Calculated properties

When YCl3 (C2/m) is measured, the volume is 31.05 Å³/atom (diffraction). yttrium chloride (C2/m) was studied in r2SCAN+D3(BJ), where its average volume per atom equals 29.9 Å³/atom.